Computed values

Compound; Symmetry; System; Method; Remark; Result; experimental value
thallium indium sulfide-III; -; -; DFT-r2SCAN; -; optical dielectric constant calculated with r2SCAN 8.76; TlInS2 (C2/c): electronic permittivity 6.55 (in the basal plane, 300 K, Wemple-DiDomenico fit to the visible and near-infrared index)
Lu2Rh3Ge; R-3m, no. 166; -; DFT-r2SCAN; -; magnetic moment per atom 0.00 μB/atom; -
Hf3BN2; Immm, no. 71; -; DFT-r2SCAN; 96% if the elements aren't told apart; proportion of the equilibrium particle surface occupied by the dominant facet type 62.4 %; -
Na4NpO5; I4/m, no. 87; -; r2SCAN+U; -; "ρ 5.28 g/cm3; energy above the lowest-energy combination of other phases -56 meV per atom"; -
Mg7Sc16VO32 (100) surface; P-43m, no. 215; -; DFT-r2SCAN; may be polar; surface formation energy 1.46 J/m²; -
Ca16Cr15TaO48; P-1, no. 2; -; r2SCAN+U; -; theoretical band gap 0.47 eV; -
Sr2MgWO6; C2/m; -; DFT-r2SCAN; -; formation energy -3.02 eV atom⁻¹; -
MnCo2Ga4; Immm; -; DFT-r2SCAN; -; bulk modulus B0 122 GPa; -
Sc4ZrO; C2/c; (20-1) surface; r2SCAN+rVV10; -; WF 3.96 eV; -
Cu2HfSe3; C2/m; -; r2SCAN+rVV10; -; formation energy -0.85 eV atom⁻¹; -
Mg3Ni3MnO8 (10-1) surface; C2/m, no. 12; slab: large; the study of adsorption in HSE06 (starting from r2SCAN's structures); -; ΔE_ads(OH) at the HSE06 level -0.44 eV; -
Ag2HgSI2 (310) surface; Cmc2_1, no. 36; -; HSE06, as a correction to r2SCAN+rVV10; about 0.6 eV less on a face of like energy; "E_vac − E_VBM (HSE06) 6.54 eV; HSE06 electron affinity of the most stable surface 4.14 eV"; -
Mn5Fe3; Cmmm, no. 65; -; DFT-r2SCAN; -; formation energy 0.07 eV atom⁻¹; -
CdZnGe2P4; I-4; (100) surface; r2SCAN+rVV10; -; surface formation energy 0.95 J/m²; -
Zn2PN3; Cmc21; -; DD-RSH-CAM with spin-orbit coupling; -; offset of the lowest direct gap above the band gap calculated with DD-RSH-CAM 0.87 eV; -
VCrIr2; P4/mmm, no. 123; -; DFT-r2SCAN; -; magnetic moment per atom 0.00 μB/atom; -
aluminum orthotantalate; C2/m, no. 12; F_i; the study of a defect (r2SCAN, against HSE06's band edges); -; "defect formation enthalpy at mid-gap EF under the growth conditions most favourable to the defect 1.24 eV; formation energy of interstitial F at mid-gap, referenced to elemental F -1.67 eV"; -
La7Cu16FeO32; C2; -; r2SCANh; -; formation energy -1.74 eV atom⁻¹; -
In7TaSe20; P1, no. 1; -; DFT-HSE06; -; theoretical Eg^dir 1.51 eV; -
Pd5InSe2; I4/mmm, no. 139; -; rev-vdW-DF2; -; "interlayer sliding barrier 8.03 meV/Å²; interlayer sliding barrier (at the harder gap if there are two) 8.03 meV/Å²"; -
tetragonal pentatungsten trisilicide (101) surface; -; -; the study of adsorption in HSE06+D4 (starting from r2SCAN's structures); -; energy of adsorption of oxygen from D4-corrected HSE06 -1.34 eV; -
spinel magnesium gallium oxide; -; -; DFT-HSE06; -; atomic volume 10.3 Å³/atom; -
Ag2MgSiTe4; I-42m, no. 121; -; G0W0 with spin-orbit coupling; -; theoretical band gap 1.45 eV; -
Ni3Ir2; C2/m, no. 12; -; DFT-r2SCAN; the magnetic order is undecided; "maximum on-site magnetic moment 0.38 Bohr magnetons; saturation magnetisation μ_0M_s 0.17 T; absolute value of the spin polarization at EF 6 %; min(E_non-FM) − EFM 2 meV per magnetic atom"; -
Pd2Se3; Cmcm, no. 63; -; r2SCAN+rVV10; -; magnetic moment per atom 0.00 μB/atom; -
UPt8; I4/mmm; (211) surface; DFT-r2SCAN; -; surface formation energy 1.79 J/m²; -
Sc4SeS2; Cmcm, no. 63; -; r2SCAN+rVV10; -; "ρ 4.03 g/cm3; energy above the lowest-energy combination of other phases 73 meV per atom; atomisation energy per atom 5.39 eV atom⁻¹; D(EF) 0.48 per eV per atom"; -
ScAsS; Pnma, no. 62; neutral V_As, As-rich growth conditions; r2SCAN+rVV10; -; formation enthalpy 0.55 eV; -
WAlSi; P3_212, no. 153; -; DFT (LDA); -; mean E_vac for a set of vacancies 2.42 eV; -
Ti3FePd12; P-6m2; -; DFT-r2SCAN; -; "ρ 10.44 g/cm3; energy above the lowest-energy combination of other phases 2 meV per atom; atomisation energy per atom 4.78 eV atom⁻¹; D(EF) 0.15 per eV per atom"; -
Ag2CdSiTeSe3; Cm, no. 8; -; r2SCAN+rVV10; -; "ρ 5.64 g/cm3; energy above the lowest-energy combination of other phases 62 meV per atom; atomisation energy per atom 3.23 eV atom⁻¹"; -
Ta5N6 (11-22) surface; P6_3/mcm, no. 193; -; DFT-PBEsol; -; WF 4.21 eV; -